When potassium titanium hydride (KTiH<sub>3</sub>) [Pm-3m, no. 221] is calculated with DFT (PBE) (remark: not the ground state), the max. atomic spin moment m<sub>s</sub> is 1.014 μB. When γ-HMnO2 [P21/c] (at 4 GPa) is calculated with r2SCAN meta-GGA, the max. atomic spin moment m<sub>s</sub> is 3.661 μB. When bismuth aluminum iron oxide (Bi<sub>2</sub>AlFeO<sub>6</sub>) [R3, no. 146] (+1.5% axial strain in the [0001] direction) is calculated with DFT (PBEsol) (remark: not the ground state), the max. atomic spin moment m<sub>s</sub> is 3.950 μB, the strain-induced change in total energy is 1.073 meV/atom and the uniaxial tensile stress (negative in compression) is 2.273 GPa. We ran r2SCAN meta-GGA on Y<sub>2</sub>SbVO<sub>7</sub> [Imma, no. 74] and found that its max. atomic spin moment m<sub>s</sub> is 1.820 μB. We ran PBE+U on MnTc2VO8 [Cmcm] and found that its max. atomic spin moment m<sub>s</sub> is 4.400 μB. We ran r2SCAN meta-GGA on CoO [Cmc21] and found that its max. atomic spin moment m<sub>s</sub> is 2.402 μB. When CoO (Fm-3m) is measured, the ordered moment is 3.864 μB (for Co, 100 K, neutron powder diffraction). When BiFeO3 [P4mm] is calculated with mBJ, the max. atomic spin moment m<sub>s</sub> is 3.985 μB. Experimentally, BiFeO3 (perovskite, R3c) has an ordered moment of 3.7 μB (for Fe, neutron diffraction). We ran PBE+U on Ca₂CoMoO₆ [I4/m, No. 87] and found that its max. atomic spin moment m<sub>s</sub> is 2.680 μB.